(11$\bar{2}$0) Ti$_{2}$CN surface (space group R$\bar{3}$m), slab thickness = 4.5 Å by r²SCAN => computed band-gap energy 0.0 eV
zirconium titanate (ZrTiO$_{4}$) (space group C2/m), (100) slab, slab thickness = 6.1 Å by GGA-PBEsol => computed band-gap energy 3.7 eV [observed: bulk ZrTiO4 (alloy, Pbcn): band gap = 3.65 eV (diffuse reflectance at room temperature)]
table salt (NaCl), (110) slab, slab thickness = 15.8 Å by HSE06@PBE => computed band-gap energy 5.7 eV [observed: bulk NaCl (Fm-3m): band gap = 8.5 eV]
platinum silicide (PtSi), slab cut parallel to the (010) plane, thickness ~7 Å, Pd replacing the outermost Pt atoms by DFT-LDA => computed band-gap energy 0.0 eV
MgZn$_{3}$Si$_{4}$O$_{12}$ (space group C2) by PBE0 => computed band-gap energy 6.3 eV
GaAlNP (space group P3m1), (11-20) surface, 5.2 Å film by HSEsol => computed band-gap energy 2.0 eV
Bi$_{4}$S$_{3}$Te$_{3}$ (space group Cm), 2D sheet, 1-layer by HSEsol => computed band-gap energy 1.5 eV [observed: bulk Bi2Te1.5S1.5 (alloy, R-3m): band gap = 0.2 eV (ARPES at 10-80 K)]
(110) B1 sodium bromide surface, slab thickness = 4.2 Å by GGA-PBE => computed band-gap energy 3.9 eV [observed: bulk NaBr (rock-salt, Fm-3m): band gap = 7.5 eV (approximate)]